crystal  symmetry  case  functional  remark  result  lab value
barium palladium silver antimonide Ba₂PdAg₃Sb₄  P4̄m2  point defect Agᵢ⁰, 30-atom cell, μi = μi(pure element)  PBEsol  -  defect formation energy 0.9 eV  -
TaMoSiC₃  Cm  -  HSE06  -  theoretical bandgap energy 0.0 eV  -
La2RhSe  R-3m  (11-20) surface, 8.2 Å film  r2SCAN+SOC  doubtful: it includes the strain energy of another functional's geometry  E_surf 1.0 J/m^2  -
B₂Si₂Ge₂AsP  P4̄  -  PBEsol  -  energy of mixing ΔE_mix (reference states: BSiGeAs and BSiGeP, both in space group P4̄) 4.754 meV per atom  -
dichromium carbide  Fddd  -  revTPSS  -  DOS within ~0.4 eV of EF 0.779 states/eV per atom  -
strontium nickel germanide SrNiGe₃  I4mm  -  r²SCAN  -  unit-cell edge length a 4.367 angstrom; unit-cell edge length c 9.961 angstrom  -
platinum diselenide  -  freestanding sheet  r²SCAN  -  electron affinity χ 4.4 eV  -
palladium iridium telluride PdIrTe₃  Cmc2₁  (110) facet, 8.0 Å thin film  r²SCAN  -  DOS within ~0.2 eV of EF 0.535 states/eV per atom  -
intermetallic Au₁₃Cu₃  Amm2  point defect V_Cu⁰ (next to 10 Au and 2 Cu), 32-atom supercell, Cu-rich conditions  r2SCAN+SOC  doubtful: it includes the strain energy of another functional's geometry  defect formation energy 0.5 eV  -
intermetallic FeAl₅ (001)  Pmma  13.9 Å thin film  r2SCAN+rVV10  -  E_surf 1.5 J/m^2  -
tetradymite-type Sb2SeTe2  R-3m  P substituting for Sb, 1 in 14  HISS  -  theoretical widest band gap in the vicinity of the Fermi level 0.606 eV; theoretical energy separation between the highest filled and lowest empty states 0.606 eV  undoped Sb2SeTe2 (R-3m): band gap = 0.34 eV (296 K, optical transmission)
AgGaOS (001)  P2₁/c  14.6 Å thin film  HSE06  -  theoretical bandgap energy 2.5 eV  -